First-principles data

CGeSi2 (Pm), +0.8% uniaxial strain along [001] | PBEsol | a-axis lattice constant: 5.765 Å | b-axis lattice constant: 3.451 Å | lattice parameter c: 6.183 Å | theoretical density: 3.801 g/cc | average nearest-neighbor distance: 2.054 Å | d_min(Si–first shell): 1.919 Å
Al2BrN (R3m), at 1 GPa | PBEsol | a-axis lattice constant: 3.190 Å | lattice parameter c: 24.30 Å | theoretical density: 3.441 g/cc | average nearest-neighbor distance: 2.226 Å | average distance from the Al site to the atoms in its nearest-neighbour shell: 2.901 Å
HfPtS4, 2D form | PBEsol | a-axis lattice constant: 3.575 Å | b-axis lattice constant: 5.860 Å | average nearest-neighbor distance: 2.429 Å | vertical distance between the top and bottom atoms: 2.957 Å | d_min(Hf–first shell): 2.533 Å | maximum first-shell Hf–neighbour separation r_max: 2.539 Å
BiKO2 (R-3m), at 10 GPa | PBE | a-axis lattice constant: 3.512 Å | lattice parameter c: 18.05 Å | theoretical density: 7.236 g/cc | average nearest-neighbor distance: 2.467 Å | d_min(O–first shell): 2.404 Å | maximum first-shell O–neighbour separation r_max: 2.404 Å
Cd5Se6Zn (R3) | PBEsol | a-axis lattice constant: 7.361 Å | lattice parameter c: 20.84 Å | theoretical density: 5.610 g/cc | average nearest-neighbor distance: 2.554 Å
orthorhombic GeS (Pnma), -2% uniaxial strain along [010] | rev-vdW-DF2 | a-axis lattice constant: 10.57 Å | b-axis lattice constant: 3.613 Å | lattice parameter c: 4.357 Å | theoretical density: 4.178 g/cc | average nearest-neighbor distance: 2.448 Å | d_min(Ge–first shell): 2.448 Å; vs experiment: GeS (Pnma): a = 10.481, b = 3.646, c = 4.299 Å (diffraction, on the paper's own axes); unstrained GeS (orthorhombic, Pnma): density = 4.24 g/cm³
CCaCr2Ge (Cmcm) | PBE | a-axis lattice constant: 3.974 Å | b-axis lattice constant: 10.52 Å | lattice parameter c: 7.090 Å
Co7Pd6Pt (P4/mmm) | PBEsol | a-axis lattice constant: 2.634 Å | lattice parameter c: 25.66 Å | theoretical density: 11.62 g/cc | average nearest-neighbor distance: 2.612 Å | d_min(Co–first shell): 2.608 Å | maximum first-shell Co–neighbour separation r_max: 2.634 Å
Mg2TlAlCl8 (Cmmm), at 0.5 GPa | PBEsol | a-axis lattice constant: 8.148 Å | b-axis lattice constant: 8.720 Å | lattice parameter c: 8.033 Å | theoretical density: 3.280 g/cc | average nearest-neighbor distance: 2.435 Å | d_min(Cl–first shell): 2.289 Å
C2Cr4SiZn (P-6m2), -0.8% biaxial strain in the (0001) plane | PBEsol | a-axis lattice constant: 2.800 Å | lattice parameter c: 12.26 Å | theoretical density: 6.490 g/cc | average nearest-neighbor distance: 2.091 Å | d_min(C–first shell): 1.917 Å | maximum first-shell C–neighbour separation r_max: 1.966 Å
VMo3C2 (Pc) | PBEsol | a-axis lattice constant: 4.651 Å | b-axis lattice constant: 5.946 Å | lattice parameter c: 5.131 Å | theoretical density: 8.492 g/cc | average nearest-neighbor distance: 2.050 Å | angle β between the conventional lattice vectors a and c: 90.46 °
Pb2SeSnTe2 (Imm2) | r2SCAN | a-axis lattice constant: 4.490 Å | b-axis lattice constant: 6.369 Å | lattice parameter c: 13.62 Å | theoretical density: 7.396 g/cc | average nearest-neighbor distance: 3.080 Å | d_min(Sn–first shell): 3.093 Å